Computed values

1. carobbiite (KF): HSEsol volume 18.4 Å³/atom [lab value: volume 19.11 Å³/atom (diffraction)]
2. CdSb-type ZnSb: RPBE isotropic shear modulus 26.0 GPa, isotropic Young's modulus 64.6 GPa, isotropic Poisson's ratio 0.240, elastic constant C11 70.5 GPa, elastic constant C12 25.7 GPa, elastic constant C13 24.8 GPa [lab value: shear modulus 32.2 GPa (at 300 K, from ultrasonic elastic constants), Young's modulus 80.6 GPa (single crystal, 300 K, Hill average of ultrasonic elastic constants), Poisson's ratio 0.253 (single crystal, 300 K, Hill average of ultrasonic elastic constants)]